Computed values

r2SCAN+D3(BJ)+SOC gives Nb₂HfCN₂ in No. 107 a volume of 11.2 Å³/atom.
r2SCAN+rVV10 gives L12 Pt₃Mn a volume of 14.8 Å³/atom. As measured, it has a volume of 14.80 Å³/atom (diffraction).
r2SCAN gives Ti₄CN₃ in No. 65 a volume of 9.7 Å³/atom.
PET-MAD-S 1.6 (machine-learned potential) predicts that Ag₂SrBaP₂ in No. 164 has a volume of 24.7 Å³/atom.
r2SCAN gives Au₃AgTa₆ in No. 38 a volume of 17.5 Å³/atom.
PBEsol predicts that Sr₃As₂ in No. 164 has a volume of 31.6 Å³/atom.
GAM gives Ga₇Sb₅As₂ in No. 160 a volume of 29.6 Å³/atom.
PBEsol predicts that NiAs-type CoS in P63/mmc has a volume of 11.9 Å³/atom. In the lab, it shows a volume of 12.66 Å³/atom (diffraction).